First-principles data

Compound  Symmetry  Case  Functional  Remark  Computed band gap [eV]  measured
Ta2SnS6  P1, #1  Cm ordering  HSE06+D3(BJ)  -  0.58  -
Sn3Si3C4Ge2  P3m1  at 4 GPa  r²SCAN+rVV10  -  0.00  -
HfSn2S2Se4  Cm, #8  uniaxially strained by +2.4% along [010], zero transverse strain  HSE06+D3  -  1.28  -
VSn2TaTe7Se  Pm, #6  at 2 GPa  LDA  -  0.00  -
FeC6Ge2N6  P-3  at 2 GPa  rev-vdW-DF2  doubtful: the cells may differ in a second way, such as a distortion that only some of them made, so their differences needn't come from the stated change  3.45  -
Ru2CoAgAl6  Amm2, #38  at 15 GPa  r²SCAN+SOC  -  0.00  -
ordered AgIn0.5Ga0.5Se2  I-4, #82  -  r2SCAN  -  1.54  AgIn0.5Ga0.5Se2 (alloy, I-42d): band gap = 1.4 eV (optical transmission edge)
CrRhNi2  I-4m2, #119  -  PBEsol+DMFT  -  0.00  -